We ran r²SCAN on CaLaPd2P2 [P63/mmc] and found that its DOS at EF is 0.23 per eV per atom.
When C16H12BrClO2S [P-1] is calculated with HSE, the theoretical bandgap is 4.14 eV.
When Rb4GeO4 [P21/c, #14] is calculated with r²SCAN, the O 2p orbital occupancy per atom is 5.2 and the mean energy of the filled oxygen 2p states measured from the valence band edge is -1.11 eV.
When C27H34N6RuSi3 [R3] is calculated with r2SCAN with spin–orbit coupling, the r2SCAN gap with SOC is 2.76 eV.
When Sr3Sb2O [Cmcm] is calculated with r2SCAN+rVV10, the position of the reflectivity dip is 460 nm and the dip reflectivity R_dip is 18 %.
When CaRuZn3 intermetallic [Cmcm, #63] is calculated with r²SCAN, the ρλ along the worst axis is 19.8 ×10⁻¹⁶ Ω m².
When Ga(NH3)2Cl3 [C2/m, #12] is calculated with r2SCAN+rVV10, the electron effective mass for density of states calculations is 0.46 m0, the Nc at room temperature is 7.8e+18 cm^-3, the splitting between the lowest and second-lowest conduction bands is 2.01 eV, the hole mass is 3.5 m0, the hole DOS mass mdh is 7.2 m0 and the effective density of states at the valence band edge at room temperature is 4.9e+20 cm^-3.
We ran r²SCAN on lithium thallium indium sulfide (Li2TlInS4) [I-4, #82] and found that its average QTAIM atomic volume of Li is 3.7 Å^3, its average QTAIM atomic volume of Tl is 24.2 Å^3, its average QTAIM atomic volume of In is 19.1 Å^3 and its average QTAIM atomic volume of S is 33.9 Å^3.
We ran r2SCAN+rVV10 on the 197Au Mössbauer resonance in AuBi intermetallic [Fm-3m, #225] and found that its ΔEQ(Au) is 0.00 mm/s.
We ran r2SCAN+rVV10 on C22H27Cl2NSn [C2] and found that its electron effective mass for density of states calculations is 8.8 m0, its Nc at room temperature is 6.6e+20 cm^-3, its splitting between the lowest and second-lowest conduction bands is 0.06 eV, its hole mass is 8.8 m0, its hole DOS mass mdh is 12 m0 and its effective density of states at the valence band edge at room temperature is 1e+21 cm^-3.
When strontium palladium gallium silicide (Sr2Pd4GaSi3) [P-4m2, #115] is calculated with r²SCAN, the absolute value of the nuclear quadrupole coupling constant of gallium is 10.9 MHz and the highest NQR transition frequency for Ga is 5.46 MHz.
When Ta3Mo2Au intermetallic [P4/mmm, #123] is calculated with r²SCAN, the imaginary part of the dielectric constant due to interband transitions at 3 eV is 19 and the imaginary part of the dielectric constant due to interband transitions at 5 eV is 15.
When C6H14Cl4N4 [Pnnm, #58] is calculated with r2SCAN+rVV10, the Cl 3p orbital occupancy per atom is 5.7 and the mean energy of the filled chlorine 3p states measured from the valence band edge is -1.02 eV.
When Hf2ZrPt2 intermetallic [P4/mbm, #127] is calculated with r²SCAN, the average net Bader charge per Hf atom is 1.64 e, the average net Bader charge per Zr atom is 1.02 e and the average net Bader charge per Pt atom is -2.15 e.
We ran r²SCAN on Y3CuIn5 intermetallic [P-62m, #189] and found that its C_abs/V of a small sphere in water (400–700 nm) is 13 μm²/μm³ and its C_abs/V of a small sphere in water (700–1350 nm) is 5.7 μm²/μm³.
When tantalum diselenide [C2/m, #12] is calculated with r2SCAN+rVV10, the atomic volume is 22.1 Å3/atom. Measurements on TaSe2 (P63/mmc) find a volume of 21.67 Å³/atom (diffraction).
When SrCa2Zn6 intermetallic [P6/mmm, #191] is calculated with r²SCAN, the C11 is 81.4 GPa, the C12 is 41.7 GPa, the C13 is 31.0 GPa, the C33 is 44.8 GPa and the C44 is 23.2 GPa.
When magnesium vanadium oxide (Mg9V10O24) [P-1, #2] is calculated with r2SCAN+U, the average net Bader charge per Mg atom is 1.74 e, the average net Bader charge per V atom is 1.93 e and the average net Bader charge per O atom is -1.46 e.
We ran r2SCAN+U+rVV10 on rubidium bismuth chromium chloride (RbBiCrCl6) [C2, #5] and found that its size of the spin moment per chromium atom with spin-orbit interaction included is 3.45 μ_B and its net spin magnetic moment including spin–orbit interaction is 3.99 μB per formula unit.
When MgCN2 [Pnma] is calculated with r²SCAN, the electron effective mass for density of states calculations is 3.2 m0, the Nc at room temperature is 1.5e+20 cm^-3, the splitting between the lowest and second-lowest conduction bands is 0.00 eV, the hole mass is 2.3 m0, the hole DOS mass mdh is 9.1 m0 and the effective density of states at the valence band edge at room temperature is 6.9e+20 cm^-3.
We ran r²SCAN on titanium iridium nitride (Ti2IrN) [R-3m, #166] and found that its C_abs/V of a small sphere in water (400–700 nm) is 13 μm²/μm³ and its C_abs/V of a small sphere in water (700–1350 nm) is 3.9 μm²/μm³.
When Zr2Ir2BiAs [Pm] is calculated with r²SCAN, the average net Bader charge per Zr atom is 1.71 e, the average net Bader charge per Ir atom is -1.48 e, the average net Bader charge per Bi atom is -0.04 e and the average net Bader charge per As atom is -0.41 e.
When scandium zirconium nitride (Sc4ZrN4) [I4/m, #87] is calculated with r²SCAN, the C11 is 339 GPa, the C12 is 78.1 GPa, the C13 is 103 GPa, the C33 is 343 GPa, the C44 is 126 GPa and the C66 is 129 GPa.
We ran r2SCAN+U on Na3Mn2SbO6 [C2/m, #12] and found that its pressure derivative of the band gap is 19.6 meV/GPa, its theoretical bandgap volume deformation potential αV is -1.95 eV, its theoretical derivative of the smallest direct gap with respect to ln V is -1.96 eV, its d(log moment)/d(log volume) is 0.07 and its bulk modulus is 99.2 GPa.